formula; space group; case; measured; method; remark; result
hexagonal W3Te4; P6_3/m, hexagonal; under uniaxial strain of +3% in the [1-100] direction; -; PBEsol; -; frequency of the lowest Γ-point optical mode (negative values denote imaginary frequencies) 43.16 cm-1
rhombohedral Ag4CaBi2; R-3m, rhombohedral; -; -; PET-OMat-S (machine-learned potential); -; bulk modulus B 51 GPa
rhombohedral ordered InP0.2Sb0.8; R3m, rhombohedral; +3% (0001) biaxial strain, out-of-plane dimension fixed; -; r2SCAN; -; frequency of the lowest Γ-point optical mode (negative values denote imaginary frequencies) 27.59 cm-1
hexagonal KSrCO3F; P-6m2, hexagonal; biaxial ε_∥ = -1%, (0001) plane; unstrained KSrCO3F (P-6m2): optical gap = 6.36 eV (single crystal, UV transmission cut-off wavelength); HSE06@PBE; -; calculated E_g^dir 5.991 eV
cubic HfAuMg2; F-43m, cubic; -; -; LDA; without LO-TO splitting; top zone-centre optical mode 295 cm-1
titanite-type CaGe2O5; C2/c; -; -; HSE06; without LO-TO splitting; top zone-centre optical mode 887 cm-1
tetragonal MnFe2Pd3; P4/mmm, tetragonal; -; -; r2SCAN; not the ground state; V/N 14.1 Å³ per atom
Cu3Au-type HfIr3; -; -; -; HSE06; -; "DOS near E_F (about ±0.4 eV) 0.522 states/eV per atom; maximum zone-centre phonon frequency ω_max of the modelled cell 210.3 cm-1"
tetragonal CaPd5Si; P4/mmm, tetragonal; -; -; r2SCAN; -; V/N 16.3 Å³ per atom
RhAsTe; Pca21; -; -; r2SCAN; doubtful: two programs disagree under PBEsol; electron effective mass m* 1.17 m0
trigonal Mo3S3Se2Te; P3m1, trigonal; uniaxial [1-100] strain of +1.6%, laterally clamped; -; r2SCAN+D3(BJ); without LO-TO splitting; top zone-centre optical mode 449 cm-1
orthorhombic ordered Ta1.5Nb0.5Co; Fmm2, orthorhombic; -; -; PBEsol; -; Θ_D (elastic) 327.8 K